Simulation summary

Formula & Symmetry & Case & Functional & Remark & Result & experimental value \\
\hline
wurtzite CdTe & P63mc, no. 186 & uniaxial strain ∥ [0001]: +0.5% & DFT-PBEsol & without LO-TO splitting & top zone-centre optical mode 144 cm⁻¹ & unstrained CdTe (F-43m): highest zone-centre phonon = 141 cm⁻¹ (Raman scattering) \\
La6 O4 Pb1 Sn1 & Cmmm, no. 65 & - & DFT-PBEsol & - & electronic DOS in a window of about ±0.4 eV centered on the Fermi energy 0.455 states/eV per atom; highest zone-center phonon frequency of the computed cell 370.4 cm⁻¹ & - \\
Ge1 Sc2 Te1 & R-3m, no. 166 & - & DFT-PBEsol & without LO-TO splitting & top zone-centre optical mode 250 cm⁻¹ & - \\
ordered CdS0.625Te0.375 & P3m1, no. 156 & - & DFT-PBEsol & - & min. optical phonon freq. at Γ (imag. as negative) 16.44 cm⁻¹; direction-averaged lattice contribution to the thermal conductivity at 300 K 2.597 W/(m·K); 300 K lattice thermal conductivity (LTC) transverse to the c axis 2.977 W/(m·K); lattice thermal conductivity (κxx + κyy + κzz)/3 at 300 K with one isotope per element 2.651 W/(m·K) & - \\